Computed values

* Au3Ag (Pmm2, orthorhombic), at a pressure of 4.5 GPa: vdW-DF-cx computed E_gap 0.00 eV
* PbSiO4 (C222_1, orthorhombic): M06-2X computed E_gap 6.00 eV
* CsLi2Bi (Pmmn): DFT-PBEsol computed E_gap 0.40 eV
* BeCd2Te3 (P3m1, trigonal), ε_biax = +1.2% in the (0001) plane: DFT-r2SCAN computed E_gap 1.57 eV
* CsNaTiO3 (Cmcm, orthorhombic): DFT-HSE06 computed E_gap 5.24 eV
* TaCuAl2 (P4/mmm, tetragonal): DFT-HSE06 computed E_gap 0.00 eV
* NaAg2TiF7 (Cm, monoclinic): DD-RSH-CAM computed E_gap 6.65 eV
* CoAsS4 (C2/m, monoclinic): DFT-HSE06 computed E_gap 0.71 eV
* Sr2Ca2Sb2S (I4/mmm, tetragonal): DD-RSH-CAM computed E_gap 1.50 eV
* Ga2Se2Te (I4_1md, tetragonal), uniaxial [001] strain of +0.5%: DFT-r2SCAN computed E_gap 2.12 eV
* La6N4TeS (C2/m, monoclinic): HISS computed E_gap 0.00 eV
* Ba2CdBiAs (Cmc2_1, orthorhombic): DFT-HSE06 computed E_gap 0.41 eV
* AgNCO (Cmcm, orthorhombic): DFT (LDA) computed E_gap 1.75 eV [measured: optical gap 4.0 eV (optical)]
* Pt5GaP (P4/mmm), -4.5% uniaxial strain along [110], other dimensions held: DFT-HSE06 computed E_gap 0.00 eV
* Pb2CuS3 (Immm, orthorhombic): DFT-HSE06 computed E_gap 0.00 eV
* ordered Ga0.8Al0.2P (I-4, tetragonal), in the Ga4AlAs5 lattice: M06-2X computed E_gap 4.37 eV
* Cu2NiSnO4 (P2/m, monoclinic): revPBE0 computed E_gap 2.71 eV
* L21 Co2MnSb, at a pressure of 6 GPa: DFT-HSE06 computed E_gap 0.00 eV
* Hg2Ge2P3As (C2, monoclinic): DFT-HSE06 computed E_gap 0.50 eV
* BaCaAgBi (F-43m): LC-ωPBE computed E_gap 2.83 eV
* AgYAl (P6_3/mmc, hexagonal): DFT-PBEsol computed E_gap 0.00 eV
* WCo2Ni (P4/mmm): PBEsol+SOC computed E_gap 0.00 eV
* wurtzite GaAs (P63mc), -1.5% biaxial strain in the (11-20) plane, other dimensions held: SCAN0 computed E_gap 2.21 eV [measured: unstrained GaAs (F-43m): band gap 1.42 eV (300 K, bulk)]
* KTlPb2Cl6 (R3, rhombohedral), ε_biax = +2% in the (10-10) plane: mBJ computed E_gap 4.02 eV
* Mo3Al2Si4 (C2, monoclinic): DFT-PBEsol computed E_gap 0.00 eV
* Al2BAs3 (P3m1, trigonal), ε_biax = +3% in the (0001) plane: DFT-HSE06 computed E_gap 0.92 eV
* PbSe (I4/mmm): DD-r²SCANH computed E_gap 0.82 eV [measured: PbSe (cubic, Fm-3m): band gap 0.28 eV (direct)]
* Ti4GaC2Se (P-6m2, hexagonal): HSE12 computed E_gap 0.00 eV
* ordered Mg0.75Hg0.25O (Imm2, orthorhombic): SCAN computed E_gap 1.10 eV
* ordered Zn0.5Cd0.5At2 (P222_1, orthorhombic): DFT-HSE06 computed E_gap 2.58 eV
* ReWS2Se2 (Cm, monoclinic): DFT-HSE06 computed E_gap 0.00 eV
* MgZnCdSeTe2 (C2, monoclinic): DFT-HSE06 computed E_gap 2.03 eV